## AlB2-type scandium diboride, uniaxially strained by +1.5% along [0001]
SevenNet-0 (machine-learned potential) results
remark: without LO-TO splitting
maximum zone-center phonon frequency (no LO-TO splitting): 590 1/cm

## InGaS2Se [Cmc21], -0.75% uniaxial strain along [010]
HSE06+D3(BJ) results
remark: without LO-TO splitting
maximum zone-center phonon frequency (no LO-TO splitting): 401 1/cm

## rhombohedral BeHgS4Zn2 [R3m]
PET-OMAD-S+D3(BJ) (machine-learned potential) results
remark: without LO-TO splitting
maximum zone-center phonon frequency (no LO-TO splitting): 610 1/cm

## orthorhombic ordered Ba0.5Sr0.5Sn0.5Ge0.5 [Amm2]
HSE12s results
remark: without LO-TO splitting
maximum zone-center phonon frequency (no LO-TO splitting): 174 1/cm

## tetragonal AuPt2Zn [I-4m2], -3% equibiaxial strain in (001)
HSE06 results
remark: without LO-TO splitting
maximum zone-center phonon frequency (no LO-TO splitting): 177 1/cm

## tetragonal BaCa2OP2Sr [I4mm]
r2SCAN results
remark: without LO-TO splitting
maximum zone-center phonon frequency (no LO-TO splitting): 382 1/cm

## cubic CoFe2Ga [F-43m]
BEEF-vdW results
remark: without LO-TO splitting
maximum zone-center phonon frequency (no LO-TO splitting): 261 1/cm

## TaNbW3 [I4mm]
PBEsol results
remark: without LO-TO splitting
maximum zone-center phonon frequency (no LO-TO splitting): 248 1/cm

## monoclinic BeSSe2TeZn3 [Cm]
HSE06 results
remark: without LO-TO splitting
maximum zone-center phonon frequency (no LO-TO splitting): 477 1/cm

## tetragonal At2Cd [P42/nmc]
rVV10 results
remark: without LO-TO splitting
maximum zone-center phonon frequency (no LO-TO splitting): 147 1/cm

## trigonal ordered K1.5Na0.5Mo0.5W0.5O4 [P3m1], uniaxial ε_[11-20] = +1%, ε_⊥ = 0
PBEsol results
remark: doubtful: the cells may differ in a second way, such as a distortion that only some of them made, so their differences needn't come from the stated change; without LO-TO splitting
maximum zone-center phonon frequency (no LO-TO splitting): 939 1/cm

## tetragonal Cl5Cs2NbO [I4mm]
r2SCAN results
remark: without LO-TO splitting
maximum zone-center phonon frequency (no LO-TO splitting): 929 1/cm

## monoclinic KO3Zr [C2/m]
MACE-MPA-0 (machine-learned potential) results
remark: without LO-TO splitting
maximum zone-center phonon frequency (no LO-TO splitting): 963 1/cm

## trigonal Mg2Na2O7Si2 [P-31m]
PBEsol results
remark: without LO-TO splitting
maximum zone-center phonon frequency (no LO-TO splitting): 1086 1/cm

## monoclinic Cs3In2LaS6 [Cm]
PBEsol results
remark: without LO-TO splitting
maximum zone-center phonon frequency (no LO-TO splitting): 268 1/cm

## hexagonal Ir2Mg3RhSn3 [P-62m]
PET-OMAD-S (machine-learned potential) results
remark: without LO-TO splitting
maximum zone-center phonon frequency (no LO-TO splitting): 279 1/cm

## PtS2Cl2 [C2/m]
PET-MAD-S 1.6+D3(BJ) (machine-learned potential) results
remark: without LO-TO splitting
maximum zone-center phonon frequency (no LO-TO splitting): 428 1/cm

## SrNiAuZn [R3m]
PBEsol results
remark: without LO-TO splitting
maximum zone-center phonon frequency (no LO-TO splitting): 220 1/cm

## skippenite (Bi2Se2Te) [R-3m]
GFN1-xTB (tight binding) results
remark: without LO-TO splitting
maximum zone-center phonon frequency (no LO-TO splitting): 208 1/cm
measured: highest zone-centre phonon 159 cm⁻¹ (rhombohedral tetradymite-type, 300 K, polarised micro-Raman)

## Ba2SrSeO6 [Fm-3m]
PBEsol results
remark: without LO-TO splitting
maximum zone-center phonon frequency (no LO-TO splitting): 716 1/cm

## tetragonal Ir3V2 [I4/mmm]
PBEsol results
remark: without LO-TO splitting
maximum zone-center phonon frequency (no LO-TO splitting): 265 1/cm

## β-Sn [I41/amd]
GFN1-xTB (tight binding) results
remark: without LO-TO splitting
maximum zone-center phonon frequency (no LO-TO splitting): 210 1/cm
measured: highest zone-centre phonon 126.6 cm⁻¹ (β-Sn, Γ5 mode, zero-pressure value of fit to pressure data, Raman spectroscopy)

## TaRuRhGa [F-43m]
PET-OMat-S (machine-learned potential) results
remark: without LO-TO splitting
maximum zone-center phonon frequency (no LO-TO splitting): 180 1/cm

## trigonal AlAs2In2N [P3m1]
PBEsol results
remark: without LO-TO splitting
maximum zone-center phonon frequency (no LO-TO splitting): 498 1/cm

## trigonal AlB2P3 [P3m1]
r2SCAN results
remark: without LO-TO splitting
maximum zone-center phonon frequency (no LO-TO splitting): 761 1/cm

## orthorhombic Ba3O7Ti2 [Fmm2], at 2.5 GPa
PBEsol results
remark: without LO-TO splitting
maximum zone-center phonon frequency (no LO-TO splitting): 622 1/cm

## trigonal CV2 [P-3m1], under +5.4% shear between [0001] and [1-100]
MACE-MPA-0 (machine-learned potential) results
remark: without LO-TO splitting
maximum zone-center phonon frequency (no LO-TO splitting): 562 1/cm

## orthorhombic Rh5Ti [Cmmm]
HISS results
remark: without LO-TO splitting
maximum zone-center phonon frequency (no LO-TO splitting): 277 1/cm

## tetragonal H6Mg2Sr [P4/mmm], at 16 GPa
N12 results
remark: without LO-TO splitting
maximum zone-center phonon frequency (no LO-TO splitting): 2405 1/cm

## tetragonal PPt5Si [P4/mmm]
PET-OMat-S (machine-learned potential) results
remark: without LO-TO splitting
maximum zone-center phonon frequency (no LO-TO splitting): 358 1/cm

## Hf6NiGe2 [P-62m], -0.5% uniaxial strain along [0001]
r2SCAN results
remark: without LO-TO splitting
maximum zone-center phonon frequency (no LO-TO splitting): 227 1/cm

## monoclinic H4La4S2SeTe [C2/m]
PBEsol results
remark: without LO-TO splitting
maximum zone-center phonon frequency (no LO-TO splitting): 1080 1/cm